Calculated properties

We ran rev-vdW-DF2 on ZrGe (P21/m) and found that its density of states within about 0.4 eV of the Fermi energy is 0.380 states/eV per atom.
When BiGa<sub>6</sub>Ca<sub>3</sub>Sb<sub>2</sub> (C2/m) is calculated with HSE06, the density of states within about 0.4 eV of the Fermi energy is 0.335 states/eV per atom.
When Sc2SeTe (C2/m) is calculated with HSE06, the density of states within about 0.4 eV of the Fermi energy is 0.432 states/eV per atom.
When WVGe<sub>4</sub> (C2/m) is calculated with LDA, the density of states within about 0.4 eV of the Fermi energy is 0.371 states/eV per atom.
We ran HSE06 on Ga<sub>2</sub>Al<sub>2</sub>N<sub>2</sub>AsSb (Pmm2) and found that its density of states within about 0.4 eV of the Fermi energy is 0.118 states/eV per atom and its largest normal-mode wavenumber at the simulation cell's Brillouin-zone center is 801.8 cm-1.
We ran r2SCAN on Pt<sub>2</sub>PdRh<sub>3</sub>O<sub>6</sub> (C2/m) and found that its density of states within about 0.4 eV of the Fermi energy is 0.162 states/eV per atom, its largest normal-mode wavenumber at the simulation cell's Brillouin-zone center is 685.7 cm-1 and its ΔE<sub>mix</sub> vs. R-3m RhPdO<sub>2</sub> and R-3m RhPtO<sub>2</sub> is 1.789 meV/atom.
We ran PBEsol+SOC on chromium(II) selenide (P6<sub>3</sub>/mmc) and found that its density of states within about 0.4 eV of the Fermi energy is 0.699 states/eV per atom, its maximum spin magnetic moment on a single atom is 3.111 Bohr magnetons and its largest magnitude of the atomic orbital moment μ<sub>L</sub> is 0.007 Bohr magnetons. Measurements on it find an ordered moment of 2.9 μB (powder, for Cr, in the basal plane, neutron diffraction).
When CuCoLaLi (C2) is calculated with r2SCAN+rVV10, the density of states within about 0.4 eV of the Fermi energy is 0.542 states/eV per atom.
We ran HSE06 on NiMnTe<sub>4</sub> (P2/m) and found that its density of states within about 0.4 eV of the Fermi energy is 0.347 states/eV per atom, its electron spin polarization in an energy window around E<sub>F</sub> is 51.73 % and its maximum spin magnetic moment on a single atom is 4.043 Bohr magnetons.
When NiV<sub>5</sub> (P-1) is calculated with HSE06, the density of states within about 0.4 eV of the Fermi energy is 0.694 states/eV per atom.
When TiNbMoAl (P4mm) is calculated with HSE06, the density of states within about 0.4 eV of the Fermi energy is 0.374 states/eV per atom.
When SnHf2STeSe4 (P1) is calculated with rVV10, the density of states within about 0.4 eV of the Fermi energy is 0.366 states/eV per atom and the ΔE<sub>mix</sub> vs. Cm Hf<sub>2</sub>SnSSe<sub>5</sub> and Cm Hf<sub>2</sub>SnSTe<sub>5</sub> is -0.862 meV/atom.
When BiAg<sub>6</sub>Sb (Pmm2) is calculated with HSE06, the density of states within about 0.4 eV of the Fermi energy is 0.201 states/eV per atom, the largest normal-mode wavenumber at the simulation cell's Brillouin-zone center is 128.0 cm-1 and the ΔE<sub>mix</sub> vs. Pmmn Ag<sub>3</sub>Sb and Pmmn Ag<sub>3</sub>Bi is 3.708 meV/atom.
We ran r2SCAN+D3(BJ)-ATM on InSc<sub>2</sub>YP (P4/mmm) and found that its density of states within about 0.4 eV of the Fermi energy is 0.453 states/eV per atom.
We ran HISS on Ti<sub>2</sub>ZrN<sub>3</sub> (P4/nmm) and found that its density of states within about 0.4 eV of the Fermi energy is 0.278 states/eV per atom.
We ran HSE06 on indium monotelluride (Fm-3m) and found that its density of states within about 0.4 eV of the Fermi energy is 0.384 states/eV per atom.